Simulation summary

## AgCoO2 (space group R-3m), on the lattice of NaCoO2
GGA-PBEsol results
mean NN distance: 2.010 Å
mean bond length between the Ag site and its 6 nearest neighbours: 2.361 Å

## FeB-type titanium monosilicide, [001] axis strained uniaxially by +2%
GGA-PBE results
density of electronic states g(E) within roughly 0.2 eV on either side of the Fermi level: 0.331 states/eV per atom

## Al₄Ni₃ (space group Cm, monoclinic)
MEAM (force field) results
remark: doubtful: it relaxed to a cell whose proportions differ from the given one's by over 8%
lowest zone-centre optic mode frequency (negative when imaginary): 107.3 cm⁻¹

## Gd₂Si₃Zn₆ (space group P6̄2m, hexagonal)
PBE+U results
net spin moment: 0.00 μ_B/atom

## platinum disulfide (PtS₂), free-standing 2D crystal, isotropic in-plane strain of +2%
r²SCAN results
hole effective mass (harmonic mean over directions): 0.789 m_0
strain-induced change in total energy: 10.55 meV per atom
average in-plane stress σ2D (+ tensile, − compressive): 2.326 N/m

## As₂GaIn₃P₂ (space group Cm, monoclinic)
PET-OMAD-S (machine-learned potential) results
average volume per atom: 25.4 Å3/atom

## BaNb₂O₆Sr (space group P4/mmm, tetragonal), (100) plane strained biaxially by +3%, remaining dimensions unchanged
SevenNet-l3i5 (machine-learned potential) results
strain-induced change in total energy: 29.57 meV per atom
⟨σ∥⟩ (tension positive): 10.54 GPa

## GePdPt₃Si₃ (space group Pm, monoclinic), ε_biax = -0.8% in the (001) plane
GGA-PBE results
average volume per atom: 15.6 Å3/atom

## Hf5N5O2 (space group C2/m), -1.5% uniaxial strain along [010], other dimensions held
LDA results
density of electronic states g(E) within roughly 0.4 eV on either side of the Fermi level: 0.117 states/eV per atom

## scandium aluminate (ScAlO₃) (space group R3c, rhombohedral), at 6 GPa
GGA-PBEsol results
lattice parameter along the a axis: 5.035 Å
lattice constant c: 12.91 Å
density: 4.215 g/cm³
mean NN distance: 1.895 Å
smallest first-neighbour distance of oxygen: 1.859 Å
d_max from O to its first coordination shell: 2.196 Å
measured: ScAlO3 (perovskite, Pnma) at ambient pressure: density 4.28 g/cm³

## B2 FeV
r²SCAN results
remark: doubtful
bulk modulus K: 118 GPa
measured: bulk modulus 176 GPa (ultrasonic pulse-echo)

## liberite (lithium beryllium silicate), [010] axis strained uniaxially by +0.75%
CHGNet 0.3.0+D3(BJ) (machine-learned potential) results
average volume per atom: 8.8 Å3/atom
measured: unstrained Li2BeSiO4 (Pc): volume 8.88 Å³/atom (diffraction)